How well do first-principles methods describe matlockite-type BaFBr (P4/nmm)?

Lattice constant a
- experiment: 4.508 Å (PbFCl type, single crystal, X-ray diffraction)
- calculated, r²SCAN: 4.522 Å
- calculated, GGA-PBEsol: 4.455 Å
- calculated, GGA-PBE: 4.538 Å

C13
- experiment: 34.3 GPa (sound velocities)
- calculated, r²SCAN+rVV10: 35.9 GPa
- calculated, PET-OMAD-S (machine-learned potential): 31.85 GPa
- calculated, GGA-PBEsol: 34.68 GPa

Volume
- experiment: 25.20 Å³/atom (diffraction)
- calculated, GGA-PBE: 26.12 Å³/atom
- calculated, DFT-LDA: 23.61 Å³/atom
- calculated, revM06: 25.68 Å³/atom
- calculated, revPBE: 27.74 Å³/atom
- calculated, PBE+D3: 25 Å³/atom
- calculated, PBE0: 25.62 Å³/atom
- calculated, PET-OMat-S+D3(BJ) (machine-learned potential): 25.6 Å³/atom
- calculated, PBE+SOC: 26.34 Å³/atom
- calculated, vdW-DF-cx: 24.43 Å³/atom
- calculated, HSE: 25.62 Å³/atom
- calculated, optB88-vdW: 25.71 Å³/atom
- calculated, r²SCAN: 25.43 Å³/atom
- calculated, PET-MAD-S 1.6 (machine-learned potential): 25.5 Å³/atom
- calculated, GGA-PBEsol: 24.42 Å³/atom

C44
- experiment: 20.9 GPa (sound velocities)
- calculated, GGA-PBEsol: 19.83 GPa
- calculated, r²SCAN+rVV10: 22 GPa
- calculated, PET-OMAD-S (machine-learned potential): 17.94 GPa

C12
- experiment: 25 GPa (sound velocities)
- calculated, r²SCAN+rVV10: 27.9 GPa
- calculated, GGA-PBEsol: 26.52 GPa
- calculated, PET-OMAD-S (machine-learned potential): 25.67 GPa

Band gap
- experiment: 8.3 eV (excitation spectrum threshold)
- experiment: 7.6 eV (optical gap, excitation spectrum threshold)
- calculated, r²SCAN+rVV10: 5.31 eV
- calculated, DFT-LDA: 4.57 eV
- calculated, HSE: 6.07 eV
- calculated, r²SCAN: 5.41 eV
- calculated, GGA-PBEsol: 4.67 eV
- calculated, LDA+SOC: 4.38 eV
- calculated, GW (G0W0 from PBE): 7.29 eV
- calculated, LDA (VWN): 4.57 eV
- calculated, HSEsol: 5.91 eV
- calculated, PBE0: 6.76 eV
- calculated, PBEsol+D3: 5.03 eV
- calculated, GGA-PBE: 4.86 eV
- calculated, HSE06@PBE: 5.99 eV
- calculated, GW (G0W0 from r²SCAN): 7.72 eV